Computed values

Compound, Symmetry, System, Theory, V/N [Å³/atom], lab value
Sc4O3, I4/mmm, -, MACE-MPA-0 (machine-learned potential), 13.2, -
LiLa2RuO6, P21/c, -2.4% biaxial strain in the (001) plane, SevenNet-l3i5 (machine-learned potential), 12.4, unstrained LiLa2RuO6 (P21/c): volume 12.20 Å³/atom (diffraction)